Computed values

Ga4Sn3GeSe4 (space group Cm) by LDA (remark: doubtful: it includes the strain energy of another functional's geometry) → mixing energy relative to GaGeSe and GaSnSe in the R-3m structure 5.632 meV atom⁻¹
CsK3Au2BiSb (space group Pm) by SevenNet-l3i5 (machine-learned potential) (remark: doubtful: it relaxed to a cell whose proportions differ from the given one's by over 8%) → formation energy per atom -0.50 eV atom⁻¹
K5AuO2Se (space group P4/mmm) by r²SCAN → me* 0.91 m_0
Pd5Cd (space group Cmmm) by PBEsol → lowest zone-center optical phonon frequency (negative if imaginary) 115.2 cm⁻¹
WSeCl4 (space group P-1) by rVV10 (remark: without LO-TO splitting) → top zone-centre optical mode 367 cm⁻¹
Ti2MoNi (space group P4/mmm) by r²SCAN → density of states N(E) averaged over approximately EF ± 0.2 eV 0.896 states/eV per atom, modulus of rigidity (Hill average) 45.80 GPa, VRH Young's modulus 126.1 GPa, single-crystal elastic constant C11 247.0 GPa, single-crystal elastic constant C12 164.8 GPa, single-crystal elastic constant C13 107.0 GPa
IrRhPt10 (space group C2/m), +3% biaxial strain in the (001) plane by LDA → density of states N(E) averaged over approximately EF ± 0.4 eV 1.569 states/eV per atom
Pb3Sn3Se2Te4 (space group C2/m), -1.5% biaxial strain in the (010) plane by r²SCAN → strain-induced change in total energy 3.730 meV atom⁻¹, average in-plane normal stress (+ tensile, − compressive) -1.305 GPa
NbTe2 (space group R3m) by optPBE-vdW → V/N 28.2 Å3/atom [experiment: NbTe2 (C2/m): volume 26.20 Å³/atom (diffraction)]
Ti2WRh3 (space group P4/mmm) by HSEsol → density of states N(E) averaged over approximately EF ± 0.2 eV 0.516 states/eV per atom
monoclinic NiP2 by LDA (remark: doubtful: it includes the strain energy of another functional's geometry) → formation energy per atom -0.44 eV atom⁻¹ [experiment: formation enthalpy -40 kcal/mol, or -0.578 eV/atom (298 K)]
orthorhombic FeTe2, at 4.5 GPa by mBEEF → V/N 19.7 Å3/atom [experiment: FeTe2 (Pnnm) at ambient pressure: volume 21.44 Å³/atom (diffraction)]